DFT results

crystal; symmetry; case; functional; remark; result; expt.
monoclinic Ag5Au2; #12; -; PET-OMAD-S (machine-learned potential); -; volume 16.7 A^3/atom; -
tetragonal LaRhSiP; #129; -; r2SCAN; -; "density of states within about 0.2 eV of the Fermi energy 0.395 states/eV per atom; Hill-averaged shear modulus GH 59.48 GPa; Young's modulus (Voigt–Reuss–Hill average) 150.3 GPa; elastic stiffness constant C11 196.5 GPa; elastic stiffness constant C12 95.92 GPa; elastic stiffness constant C13 53.65 GPa"; -
tetragonal Nb2Co2GaBi; #122; -; r2SCAN+rVV10; doubtful; average electron effective mass 1.26 mₑ; -
tetragonal CHN; #107; -; LDA; without LO-TO splitting; top zone-centre optical mode 2878 cm-1; -
orthorhombic Mn2Li3Au3; #47; -; MACE-MPA-0 (machine-learned potential); not the ground state; ΔEf -0.23 eV per atom; -
zinc-blende MnTe; -; -; LDA; -; calculated bandgap 0.00 eV; MnTe (zincblende, F-43m): band gap 3.2 eV (film, metastable, MBE-grown)
rhombohedral BeCd6S7; #146; -; r2SCAN; -; ΔEf -0.84 eV per atom; -
monoclinic CaTiN2O8; #12; -; HSE06; -; average nearest-neighbor distance at the 4-coordinate N site 1.357 Å; -
hexagonal As3Se3O; #176; -; PBEsol; doubtful; density of states within about 0.4 eV of the Fermi energy 0.246 states/eV per atom; -
rhombohedral Cu6Sn; #166; -; SG4; -; density of states within about 0.2 eV of the Fermi energy 0.289 states/eV per atom; -
orthorhombic ordered In0.25Ga0.5Al0.25Sb; #40; -; LDA; -; ΔEf -0.12 eV per atom; -
Pt2Ag3; I4/mmm; -; PBEsol+SOC; -; calculated bandgap 0.00 eV; -
Ru2Ni9As; P4/mmm; -; r2SCAN; -; volume 11.3 A^3/atom; -
tetragonal LaNi2S4; #88; FM state; PBE0; -; maximum local spin moment 0.559 μ_B; -
Hf3ZrC2; Pm; +2% uniaxial strain along [010], other dimensions held; SevenNet-l3i5 (machine-learned potential); -; "strain energy per atom 4.789 meV atom⁻¹; uniaxial normal stress (compression negative) 4.433 GPa"; -
tetragonal FeCu3Ni3; #107; -; SCAN+rVV10; -; "density of states within about 0.2 eV of the Fermi energy 0.852 states/eV per atom; spin polarization near EF -49.15 %; maximum local spin moment 2.873 μ_B"; -
CrFe5Pd2; I4/mmm; -; PBEsol; doubtful; "Hill-averaged shear modulus GH 102.9 GPa; Young's modulus (Voigt–Reuss–Hill average) 257.8 GPa; elastic stiffness constant C11 243.2 GPa; elastic stiffness constant C12 122.1 GPa; elastic stiffness constant C13 140.2 GPa; elastic stiffness constant C33 284.9 GPa"; -
hexagonal NbTe2; #187; -2% [1-100] uniaxial strain; HSE06+D3(BJ); -; volume 23.7 A^3/atom; unstrained NbTe2 (C2/m): volume 26.20 Å³/atom (diffraction)
cubic Cu3CaTe4; #215; -; SevenNet-l3i5 (machine-learned potential); -; volume 26.6 A^3/atom; -
cubic GdGaO3; #221; -; MACE-MPA-0 (machine-learned potential); -; bulk modulus 185 GPa; -
hexagonal LaAlBi2; #191; -; MACE-MPA-0 (machine-learned potential); -; lowest q = 0 optical phonon frequency ν_opt (minus sign if imaginary) -28.48 cm-1; -
AgGaS2; P3m1; +3% uniaxial strain along [11-20], other dimensions held; PET-OMat-S (machine-learned potential); -; "strain energy per atom -0.352 meV atom⁻¹; uniaxial normal stress (compression negative) 0.737 GPa"; -
BaSr2CaMg4Co4Ge8; I4/mmm; -; r2SCAN; -; "density 5.186 g/cm3; average nearest-neighbor distance ⟨dNN⟩ 2.514 Å; a-axis length 6.527 Å; cell length c 19.04 Å; average nearest-neighbor distance at the 2-coordinate Ge site 2.318 Å"; -
orthorhombic Al4ZrGeS10; #38; -; HSE06; doubtful: it includes the strain energy of another functional's geometry; ΔEf -0.93 eV per atom; -